Calculated properties

## rutile GeO2 (100), 11.1 Å film
r²SCAN results
calculated smallest direct gap: 2.904 eV
observed: bulk GeO2 (rutile, P42/mnm): band gap 4.6 eV

## Ge [P63/mmc, #194]
PET-OMAD-S (machine-learned potential) results
volume: 18 Å³/atom
observed: Ge (Fd-3m): volume 22.63 Å³/atom (298 K, diffraction)

## Sn2SSe [Amm2], sheet, 1 layer
HSE06@PBE results
remark: doubtful
calculated smallest direct gap: 1.531 eV

## NbMoSe4 [P-6m2, #187], neutral V_Se (next to 3 Nb), 24-atom cell
PBE+D3(BJ) results
density of states within about 0.4 eV of the Fermi level: 0.273 states/eV per atom

## ZrTa4C5 (010) [Immm, #71], 6.8 Å film
GGA-PBE results
surface energy: 1.5 J/m2

## γ-MoC
r²SCAN results
density of states within about 0.2 eV of the Fermi level: 0.195 states/eV per atom
mean Fermi velocity: 5.791 10⁵ m/s

## Cd2PCl [P3m1, #156]
PBEsol+D3 results
volume: 26 Å³/atom

## Hf2CoCuGe2 [R3m, #160]
GGA-PBEsol results
volume: 16 Å³/atom

## SnS2 (110) [I-42d, #122], 11.7 Å film
GGA-PBEsol results
electron affinity: 5.0 eV
observed: SnS2 (P-3m1): electron affinity 4.24 eV

## Al2InGaP3As [Cm, #8], Cd_Al (next to 2 As and 2 P), 1 in 12
SevenNet-0 (machine-learned potential) results
substitution energy: 1.4 eV

## SnGeSi4 (11-20) [P3m1, #156], 6.1 Å film, hydrogen-capped
GGA-PBE results
ionization energy: 4.8 eV

## MgSiO3 [P-1, #2], Li_Mg, 1 in 6
GGA-PBE results
lattice constant a: 2.901 Å
lattice constant b: 5.662 Å
lattice constant c: 6.571 Å
mean distance from the doped site to its 6 nearest neighbours: 2.147 Å
change in volume per atom: 0.307 %